crystal & space group & system & method & theoretical bandgap energy [eV] & experiment \\
\hline
Sr$_{2}$HfZrO$_{6}$ & No. 25 & - & PBEsol & 3.48 & - \\
rock-salt InN & Fm-3m & at 3 GPa & PBE & 0.20 & InN (P63mc) at ambient pressure: band gap 0.68 eV (300 K, direct) \\
GaAlTe$_{3}$ & No. 12 & - & rev-vdW-DF2 & 0.00 & - \\
Hf$_{5}$NbC$_{6}$ & No. 12 & +2.4% biaxial strain in the (001) plane & PBEsol & 0.00 & - \\
zincblende zinc telluride & - & +1% biaxial strain in the (001) plane & HSE06@PBE & 1.82 & unstrained ZnTe (F-43m): band gap 2.3 eV (300 K) \\
BaCdPF & No. 129 & +3% biaxial strain in the (001) plane & PBE & 0.89 & - \\
ordered W$_{0.25}$Mo$_{0.75}$S$_{2}$ & No. 44 & -1% biaxial strain in the (010) plane & GFN1-xTB (tight binding) & 1.67 & - \\
In$_{2}$Al$_{2}$N$_{3}$P & No. 25 & - & WC & 0.00 & - \\
ScIn2AlN4 & P4mm & +2.4% uniaxial strain along [110] & MS2 & 0.58 & - \\
Cu$_{6}$PbSb & No. 123 & on the lattice of Ni6PbSb & vdW-DF2 & 0.00 & - \\
cuprite red copper oxide & - & +3% uniaxial strain along [111] & PBE0 & 2.56 & unstrained Cu2O (cuprite, Pn-3m): band gap 2.15 eV (time-resolved two-photon photoemission) \\
AgCu$_{5}$I$_{6}$ & No. 6 & - & HSE06+D3(BJ) & 2.50 & - \\
LaOs3Si2 & P6/mmm & +2% uniaxial strain along [11-20] & PBEsol & 0.00 & - \\
TlSrHg2 & Fm-3m & - & LDA & 0.00 & - \\
C49-titanium disilicide & - & - & r²SCAN+SOC & 0.00 & band gap 0 eV (C49, metallic, no gap) \\
ZrSnS3Se & P3m1 & +0.75% uniaxial strain along [1-100] & HSE06@PBE & 1.18 & - \\
ferroelectric LiNbO3 & R3c & - & RPBE & 3.38 & band gap 4.0 eV (trigonal) \\
thallium arsenic selenide & No. 160 & +2% biaxial strain in the (10-10) plane, other dimensions held & HSE06@PBE & 1.55 & unstrained Tl3AsSe3 (R3m): band gap 1.3 eV \\
AlB$_{7}$N$_{6}$P$_{2}$ & No. 6 & at 0.5 GPa & GFN1-xTB (tight binding) & 0.00 & - \\
SrSnCO & P3m1 & - & LDA (VWN) & 0.26 & - \\
YScGaN$_{3}$ & No. 156 & - & PBEsol0 & 2.54 & - \\
MgMnBi & No. 216 & - & r2SCAN & 0.00 & - \\
wurtzite ZnO & P63mc & +0.5% uniaxial strain along [11-20] & PBE0@PBE & 3.28 & unstrained ZnO (P63mc): band gap 3.25 eV (direct) \\
InNbC2 & P63mc & - & HSE06@PBE & 1.23 & - \\